Compound; Space group; Functional; V/N [Å^3/atom]; measured
Ti₆ON; No. 163; r²SCAN; 13.6; -
In₂GeSe₄; No. 15; optB86b-vdW; 25.0; -
AlCoF₅; No. 71; HSE06; 11.7; -
Na3PS4; I-43m; r2SCAN+rVV10; 20.7; Na3PS4 (P-421c): volume 21.44 Å³/atom (300 K, diffraction)